Compound & Space group & System & Functional & Result & experiment \\
\hline
GeNi & Pmmn & (010) face, 6.7 Å slab & DFT (PBE) & E$_{surf}$ 1.07 J m⁻² & - \\
CaPbTe$_2$ & R$\bar{3}$m & (11$\bar{2}$0) face, 9.0 Å slab & DFT (PBEsol) & mean nearest-neighbour distance 3.048 Å; film thickness (nucleus to nucleus) 7.015 Å; minimum distance between any two atoms 3.029 Å & - \\
Cd$_4$SSe$_2$Te & P$\bar{4}$2m & - & Stillinger-Weber (force field) & bulk modulus B$_0$ 52 GPa & - \\
In$_2$Te$_5$ & I4/m & - & DFT (PBEsol) & average volume per atom 33.2 Å3/atom & In2Te5 (C2/c): volume 35.19 Å³/atom (diffraction) \\
AsAuTe$_2$ & P3m1 & (11$\bar{2}$0) face, 9.4 Å slab & DFT (PBEsol) & E$_{surf}$ 0.10 J m⁻² & - \\
NbAs2 & C2/m & (100) surface, 12.3 Å film & PET-OMAD-S+D3(BJ) (machine-learned potential) & E$_{surf}$ 2.20 J m⁻² & - \\
ordered Hf$_{0.75}$Zr$_{0.25}$N & Imm2 & lead-for-hafnium substitution (Pb$_{Hf}$) (site 1 of 2), doped with 16.7% lead & DFT (PBE) & electronic density of states near the Fermi level (within about 0.4 eV) 0.286 states/eV per atom & - \\
Ge$_2$MoSi$_2$W & Cm & (010) face, 4.9 Å slab & DFT (PBE) & E$_{vac}$ − E$_F$ 4.64 eV & - \\